With LAK, we obtain for ordered InP0.5As0.5 (R3m, no. 160) (+3% axial strain in the [11-20] direction) a strain energy per atom of 6.359 meV per atom and a uniaxial stress (tension positive) of 2.383 GPa.
With BLYP, we obtain for TaTi3Si2Ge2 (Pmmm) a density of states within about 0.2 eV of the Fermi energy of 0.619 states/eV per atom.
With r²SCAN, we obtain for MnCoPdNi (Pmm2) (+2.25% biaxial strain in the (100) plane) a magnetic moment of 1.7 μB/atom.
Calculations on ordered Hf0.8Zr0.2Se2 (P-3m1, no. 164) (-1.6% (0001) biaxial strain) with rev-vdW-DF2 (remark: doubtful: the gap is so narrow that the bands may be crossed or inverted) yield a calculated E_g of 0.1 eV.
Calculations on Cu2S (copper sulfide) (R-3m, no. 166) with PBEsol+D3(BJ) yield a cell volume per atom of 17 Å³/atom. In experiments on Cu2S (P43212), the volume is 15.02 Å³/atom (diffraction).
Calculations on In4SiO8 (C2/m, no. 12) (pressure: 3 GPa) with r²SCAN yield a cell volume per atom of 12 Å³/atom.
Calculations on GeSi4C4Sn (P3m1, no. 156) (-1% (10-10) biaxial strain) with MACE-MPA-0 (machine-learned potential) yield a strain energy per atom of 1.939 meV per atom and a half-trace of the in-plane stress tensor (compression negative) of -2.375 GPa.
With SevenNet-l3i5 (machine-learned potential), we obtain for tetragonal SrZrO3 a formation energy of -3.2 eV per atom. Experiment gives SrZrO3 (Pnma) a formation enthalpy of -1767.3 kJ/mol (298 K).
With RPBE, we obtain for Ga3Al3As5Sb (Cm, no. 8) a calculated smallest valence-to-conduction band gap at the same k-point of 0.641 eV.
With GGA-PBE, we obtain for KLaZr2O6 (P4/mmm) (at 2.5 GPa) a cell volume per atom of 14 Å³/atom.
Calculations on Ge11Si (P3m1, no. 156) with r2SCAN+D3(BJ) yield a calculated E_g of 0.6 eV.
Calculations on WO3 (P4/nmm) (-1.5% biaxial strain in the (001) plane) with DFT-LDA (remark: doubtful) yield an electron effective mass of 0.24 mₑ. As measured, unstrained WO3 (P21/c) has an electron mass of 0.9 m_e (298 K, approximate value).
Calculations on Zn5STe4 (R3m) with DFT-LDA yield a cell volume per atom of 26 Å³/atom.
Calculations on YLuSi2O7 (C2, no. 5) with r²SCAN yield an electron effective mass of 0.51 mₑ.
With MACE-MPA-0 (machine-learned potential), we obtain for In2O3 (indium oxide) (P3121, no. 152) a cell volume per atom of 13 Å³/atom. In experiments on In2O3 (R-3c), the volume is 12.61 Å³/atom (diffraction).
With PBE+D3(BJ), we obtain for ZrSn4S10 (zirconium tin sulfide) (P-3m1, no. 164) (-0.8% (0001) biaxial strain) a strain component in the direction normal to (0001) of 0.592 %.
With RPBE, we obtain for HfZrTi2Ir4Si4 (Pm) (+3% shear strain between [100] and [010]) a density of states within about 0.4 eV of the Fermi energy of 0.602 states/eV per atom.
With HSE06@PBE, we obtain for Y2InN3 (yttrium indium nitride) (P-3m1, no. 164) (-1% axial strain in the [0001] direction) a calculated E_g of 1.8 eV.
With GGA-PBEsol, we obtain for Ba3ZrTi2O9 (barium zirconium titanium oxide) (P4/mmm, no. 123) ([100], [001] shear strain component = +4.5%) (remark: doubtful) a directional harmonic mean hole mass ⟨1/m_h*⟩⁻¹ of 1.252 mₑ.
With GGA-PBEsol, we obtain for In6CrO12 (indium chromium oxide) (R-3, no. 148) a formation energy of -1.6 eV per atom.
Calculations on PbSiSe3 (R3m, no. 160) with r²SCAN yield a calculated E_g of 0.0 eV.
With r²SCAN, we obtain for In2Al2SbPAs2 (P1) a lattice constant a of 4.195 Å, a cell length b of 5.930 Å, a c-axis lattice parameter of 8.443 Å, a D_calc of 4.635 g cm⁻³ and a mean distance to the closest neighbouring atom of 2.492 Å.
Calculations on TiNiCu (I4mm) (+1% uniaxial strain along [110]) with EAM (force field) (remark: doubtful: it relaxed to a cell whose proportions differ from the given one's by over 8%) yield a strain energy per atom of 0.437 meV per atom and a uniaxial stress (tension positive) of 1.040 GPa.
With r²SCAN, we obtain for RuNiSi2 (ruthenium nickel silicide) (P21, no. 4) (-1% axial strain in the [010] direction) a lattice constant a of 4.578 Å, a cell length b of 4.566 Å, a c-axis lattice parameter of 4.584 Å, a D_calc of 7.482 g cm⁻³, a mean distance to the closest neighbouring atom of 2.366 Å and a shortest Ni nearest-neighbour distance of 2.352 Å.